First-principles data

[r²SCAN] MgZn2O3 (I-4m2, no. 119): calculated band gap Eg = 1.95 eV [experiment: MgZn2O3 (alloy, P63mc): band gap = 3.99 eV (film, optical transmission)]
[HSE06] Fe2Co5Ni (I4/mmm), -2% uniaxial strain along [001]: calculated band gap Eg = 0.00 eV
[HSE06] Zr2Mo2CrC5 (R3m, no. 160), uniaxial strain ∥ [0001]: +1%: calculated band gap Eg = 0.00 eV
[HSE06+D3] C4H10Cl2N10Zn (C2/c, no. 15), (001) biaxial strain, ε∥ = +3.6%, ε⊥ = 0: calculated band gap Eg = 5.73 eV
[HSE06] ZnS (P3m1), +2% biaxial strain in the (10-10) plane, other dimensions held: calculated band gap Eg = 3.15 eV [experiment: ZnS (sphalerite, F-43m): band gap = 3.8 eV (p-type)]
[HSE06@PBE] BaAlGeH (P3m1, no. 156), uniaxial strain ∥ [0001]: +1%: calculated band gap Eg = 1.17 eV
[HSE06] CoIn2 (Fddd, no. 70), at 10 GPa: calculated band gap Eg = 0.00 eV
[revPBE0] HfZr2Pt4Bi4 (I-42m, no. 121): calculated band gap Eg = 1.24 eV
[PBEsol+DMFT] FeWSe4 (P2/c, no. 13): calculated band gap Eg = 0.00 eV
[HSE06] MgV2O6 (C2/m, no. 12): calculated band gap Eg = 4.13 eV
[HSE06] Ca2CdTe3 (Immm, no. 71), constrained to the Ca2MgTe3 lattice: calculated band gap Eg = 1.75 eV
[r²SCAN] Al2SiO5 (Pnnm, no. 58): calculated band gap Eg = 5.66 eV [experiment: band gap = 9.2 eV (andalusite, 300 K, normal-incidence specular reflectance)]
[r²SCAN] RhLi7 (Fm-3m, no. 225), applied [001]–[110] shear of +3.38%: calculated band gap Eg = 0.00 eV
[HSE06+D3] C10H12N2O8S2 (P-1, no. 2), (001) plane strained biaxially by -1%: calculated band gap Eg = 5.13 eV
[HSE03] MnRh5Ga6 (Immm, no. 71), constrained to the MnCo5Ga6 lattice: calculated band gap Eg = 0.00 eV
[HSEsol] VAg3 (I4/mmm, no. 139) (remark: not the ground state): calculated band gap Eg = 0.00 eV
[r²SCAN] Au2CdSiS3Te (Cm, no. 8): calculated band gap Eg = 0.54 eV
[PBEsol] KLaCl4 (P4/mmm, no. 123): calculated band gap Eg = 3.71 eV
[r²SCAN] Nb2Co3Al (P4/mmm, no. 123): calculated band gap Eg = 0.00 eV
[r2SCAN+rVV10] C9H6FeO8 (P-1, no. 2), at 1 GPa: calculated band gap Eg = 2.57 eV
[HSE06] Hf4CoNi3Si4 (Pmm2, no. 25): calculated band gap Eg = 0.00 eV
[PBEsol] Ni2AuIn (P4/mmm, no. 123), (100) plane strained biaxially by +0.75%: calculated band gap Eg = 0.00 eV
[r²SCAN] Bi2S3 (P31c, no. 159): calculated band gap Eg = 1.30 eV [experiment: Bi2S3 (phase not stated): band gap = 1.3 eV (direct, approximate)]
[RS-DDH+SOC] BaSr2O3 (C2/m, no. 12): calculated band gap Eg = 5.07 eV
[PBEsol+SOC] Fe6CN2 (P-31m), at 15 GPa: calculated band gap Eg = 0.00 eV
[HSE12] Co (Cmcm), spins ferromagnetic: calculated band gap Eg = 0.00 eV [experiment: Co (phase not stated): band gap = 0 eV (a metal, no gap)]
[HSE06] MgHfCu4 (F-43m, no. 216): calculated band gap Eg = 0.00 eV
[HSE06] KAuS2 (Cmcm, no. 63): calculated band gap Eg = 1.91 eV
[HSE06] Rb2PdSSe (C2/m), C2/m order with 100% unlike pairs: calculated band gap Eg = 2.09 eV
[r²SCAN] PtIrCu2Al6 (P3m1, no. 156): calculated band gap Eg = 0.00 eV
[HSE06] Zr2Ir3CuSi4 (P-4m2, no. 115), (001) plane strained biaxially by +2%: calculated band gap Eg = 0.00 eV
[r²SCAN] In7N3As3Sb (Imm2): calculated band gap Eg = 0.00 eV